First-principles data

Crystal  Symmetry  Case  Functional  Mean atomic volume [Å³ per atom]  observed
monoclinic HfO2  P21/c  +2% uniaxial strain along [001]  OFR2  11.4  unstrained HfO2 (P21/c): volume = 11.53 Å³/atom (diffraction)